{"formula": "K3SnBi2", "sg": "Cmcm, orthorhombic", "case": "wavelength: 1064, thickness: 10", "xc": "r²SCAN+rVV10", "reflectance difference between polarizations at 1064 nm [points]": 80}
{"formula": "TlBiSb", "sg": "Imm2, orthorhombic", "xc": "r²SCAN+rVV10", "theoretical bandgap energy [eV]": 0.00}
{"formula": "GaAlF6", "sg": "R-3, rhombohedral", "xc": "HSE06", "theoretical bandgap energy [eV]": 8.93}
{"formula": "NbNiTe2", "sg": "Pmna", "xc": "r²SCAN+rVV10", "atomic volume [Å³/atom]": 22.8}
{"formula": "KLuMg6S8", "sg": "R-3m, rhombohedral", "xc": "HSE06", "theoretical bandgap energy [eV]": 3.82}
{"formula": "Fe2TiO5", "sg": "C2/c, monoclinic", "xc": "HSE06", "atomic volume [Å³/atom]": 10.4, "experiment": "volume 10.43 Å³/atom (diffraction)"}
{"formula": "β-HgS", "sg": "F-43m, cubic", "xc": "r2SCAN", "net magnetization [μB per atom]": 0.00}
{"formula": "Li2Ba4SrGa2P4H2S2", "sg": "Pc, monoclinic", "xc": "r2SCAN", "theoretical lowest direct bandgap [eV]": 1.40}
{"formula": "Sn3Te2Se", "sg": "Pnma, orthorhombic", "case": "temperature: 900, bands: hse06, carriers: holes, doping: 19", "xc": "strained cells' stresses (r²SCAN+rVV10)", "AMSET input longitudinal modulus [GPa]": 48}
{"formula": "Mg3N2", "sg": "I4/mmm, tetragonal", "xc": "r2SCAN", "atomic volume [Å³/atom]": 16.6}
{"formula": "AlTiBO5", "sg": "P-1", "xc": "r²SCAN+U", "modulus of rigidity (G) [GPa]": 105, "elastic modulus (E) [GPa]": 262}
{"formula": "pyrite-type ZnSe2", "xc": "HSE06", "theoretical lowest direct bandgap [eV]": 2.00}
{"formula": "hexagonal Gd2O3", "sg": "P-3m1, trigonal", "xc": "r²SCAN, with HSE06's ε∞", "top of the phonon spectrum at Γ with the LO–TO correction applied [cm-1]": 614}
{"formula": "Co4Sn3Ge3Te6", "sg": "R-3", "case": "temperature: 300, bands: hse06, carriers: electrons, doping: 19", "xc": "perturbation theory (r²SCAN)", "electronic relative permittivity εel provided to AMSET": 22.4}
{"formula": "YTiTaO6", "sg": "P-3, trigonal", "xc": "r²SCANh", "remark": "without LO-TO splitting", "highest phonon wavenumber at q = 0 (without LO–TO splitting) [cm-1]": 776}
{"formula": "Rb3Ba2WReSiO12", "sg": "P-1, triclinic", "xc": "r²SCAN0", "atomic volume [Å³/atom]": 20.4}